DFT results

We ran HSE06 on Y_Hf-Ta_Hf in m-HfO2 and found that its binding energy (positive if they attract) (Ta_Hf(+1) + Y_Hf(0) → Ta_Hf–Y_Hf(+1)) is 0.13 eV, its binding energy (positive if they attract) (Ta_Hf(+1) + Y_Hf(-1) → Ta_Hf–Y_Hf(0)) is 0.31 eV, its binding energy (positive if they attract) (Ta_Hf(0) + Y_Hf(-1) → Ta_Hf–Y_Hf(-1)) is 0.08 eV and its binding energy (positive if they attract) (Ta_Hf(-1) + Y_Hf(-1) → Ta_Hf–Y_Hf(-2)) is -0.13 eV.
We ran HSE06 on N_i-In_Ga in GaN and found that its binding energy (positive if they attract) (Fermi level at the valence band's top) is -0.18 eV, its binding energy (positive if they attract) (Fermi level at mid-gap) is -0.24 eV and its binding energy (positive if they attract) (between neutral defects) is -0.22 eV.
When V_Na in NaPr(SeO4)2 (P-1) is calculated with r2SCAN with HSE06 band edges (remark: further charges may be stable), the emission width at 300 K (electron capture at charge 0) is 0.74 eV.
We ran r2SCAN with HSE06 band edges on Y on Ca's site in Ca4NiO6 (R-3c) (site 18e at 0.37 0 0.25) (remark: further charges may be stable) and found that its zero phonon line (hole capture at charge 0) is 2.12 eV, its relaxation energy (hole capture at charge 0) is 0.72 eV, its mean phonon energy (hole capture at charge 0) is 55 meV, its lower bound on the Huang Rhys factor (hole capture at charge 0) is 13.2, its classical barrier to nonradiative capture (hole capture at charge 0) is 0.68 eV and its emission peak if radiative (hole capture at charge 0) is 1.40 eV.
When a dilute Co impurity in pyrochlore Y2Ir2O7 is calculated with r²SCAN (remark: it replaces Ir; with a chemical potential of -0.79 eV for the replaced atom), the heat of solution from its element is -1.55 eV.
When Al on Zn's site in BeZnGe2As4 (I-42m) is calculated with HSE06, the transition level above valence band (+1/0) is 0.45 eV and the transition level below conduction band (+1/0) is 0.01 eV.
When YTa3N6 (P21/m) is calculated with r²SCAN, the volume is 11.3 Å³/atom.
We ran r²SCAN on ZrGeTe (P4/nmm) and found that its calculated band gap is 0.00 eV. In experiments on it, the band gap is 0 eV (tetragonal ZrSiS-type (PbFCl-type), metallic, no gap).